Calculated properties

formula  symmetry  case  functional  volume [Å^3/atom]  experiment
Pt₂SiGe₂  Cm, no. 8  -  PET-OMat-S (machine-learned potential)  19.0  -
In₄Al₂AsPSb₄  C2, no. 5  external pressure of 1 GPa  DFT-HSE06  29.6  -
MgSc3Co2  P4/mmm  -  DFT-PBEsol  17.4  -
Ca2ScAg3  P4/mmm  -  r2SCAN+D3(BJ)+SOC  22.5  -
Heusler MnNi₂Al  -  -  DFT-HSE06  12.5  -
NbMoSe₃Te  P3m1, no. 156  -  rVV10  23.4  -
CrB-type ZrSi  -  +1.2% axial strain in the [010] direction  DFT-r2SCAN  17.8  unstrained ZrSi (Cmcm): volume = 17.49 Å³/atom (diffraction)
Mo₂H  C2/m, no. 12  -  HSEsol  10.8  -
Sc₆Ni₂RuIr₃  C2/m, no. 12  -  r2SCAN+rVV10  16.1  -
Sc₃SiN  P4/mbm, no. 127  -  MACE-MPA-0 (machine-learned potential)  16.1  -
ZrSiCSn  P3m1, no. 156  -  DFT-HSE06  19.0  -
BeTe  R3̄m, no. 166  -  r2SCAN+D3(BJ)  23.4  -
Ba₂HfZrO₆  Fm3̄m, no. 225  external pressure of 20 GPa  PET-OMat-S (machine-learned potential)  13.5  -
orthorhombic tridymite (SiO₂)  C222₁, no. 20  -  non-SCC DFTB (tight binding)  13.9  volume = 15.08 Å³/atom (diffraction)
PbIrF6  R-3  -  DFT-r2SCAN  15.8  -
CaHfO₃  R3̄, no. 148  -  DFT-HSE06  13.5  -